DFT results

Cl6Li2MnPb (space group R-3)
functional: DFT (r2SCAN)
elastic Debye temperature: 226.3 K

BiMg2O6Y (space group R3), Sb at the Bi position (SbBi), sublattice concentration 1/4
functional: DFT (r2SCAN)
lattice constant a: 5.381 Å
lattice constant c: 14.43 Å
mean distance from the doped site to its 6 nearest neighbours: 2.013 Å
change in volume per atom: -1.039 %

Ta3Nb5N8 (space group P-6m2)
functional: DFT (r2SCAN)
lattice constant a: 2.962 Å
lattice constant c: 22.40 Å

Cr3Rh4 (space group C2/m), (001) slab, 11.6 Å thick layer
functional: HSE12
work function: 4.1 eV

orthorhombic LaFeO3 (space group Pnma), Zr substituting for La, 1 in 8
functional: hybrid DFT (HSE06)
remark: doubtful: the cell isn't fully relaxed
density of states within about 0.4 eV of the Fermi level: 0.056 states/eV per atom
spin polarisation near the Fermi level: -100 %
net spin moment of the cell: 39 μB
largest spin moment on one atom: 4.162 μB

Be2Hf (space group Cmmm)
functional: hybrid DFT (HSE06)
calculated band gap: 0.0 eV

Ni2Si6Ti (space group P-3m1), Sc at the Ti position (ScTi), sublattice concentration 1/4
functional: DFT (PBEsol)
substitution energy: -0.3 eV

BaCu2S2 (space group Pnma)
functional: hybrid DFT (HSE06)
energy of formation: -1.1 eV/atom

M'-O4TaY, Se at the O position (SeO) (4-fold site), 6.25% Se-doped
functional: DFT (r2SCAN)
calculated widest gap near the Fermi level: 3.677 eV
calculated gap between filled and empty levels: 3.677 eV
lab value: O4TaY (P2/c): optical gap 5.1 eV (at an unstated temperature, from absorption and luminescence, on a powder)

S (space group P3_221), Cd on a lattice site (CdS) (site 1 of 2), 11.1% Cd-doped
functional: HSE06+D3(BJ)
calculated widest gap near the Fermi level: 1.850 eV
calculated gap between filled and empty levels: 1.850 eV
lab value: undoped S (Fddd): band gap 2.5 eV

Ni4Pd4Pt (space group I4/mmm), (110) slab, 11.3 Å thick layer
functional: DFT (PBEsol)
net moment: 0.5 μB/atom

Ca7In3O2 (space group Cmmm)
functional: DFT (PBEsol)
remark: doubtful: it relaxed to a cell whose proportions differ from the given one's by over 8%
density of states within about 0.4 eV of the Fermi level: 0.355 states/eV per atom

Mo3N2 (space group R-3m), P at the N position (PN), sublattice concentration 1/14
functional: DFT (r2SCAN)
density of states within about 0.4 eV of the Fermi level: 0.514 states/eV per atom

CdCs2F6K (space group C2/m), neutral interstitial Cd (Cd_i), 30-atom supercell, elemental reference states
functional: hybrid DFT (HSE06)
remark: doubtful: it includes the strain energy of another functional's geometry
defect formation energy: -5.8 eV

Au3CuSn4 (space group P-3m1), neutral vacancy on the Au sublattice (VAu) (site 2 of 4), 48-atom supercell
functional: hybrid DFT (HSE06)
density of states within about 0.4 eV of the Fermi level: 0.314 states/eV per atom

Al3Nb12Sn (space group Pmmm), neutral vacancy on the Nb sublattice (VNb) (site 5 of 5), 32-atom supercell, elemental reference states
functional: PET-OMAD-S (machine-learned potential)
defect formation energy: 2.2 eV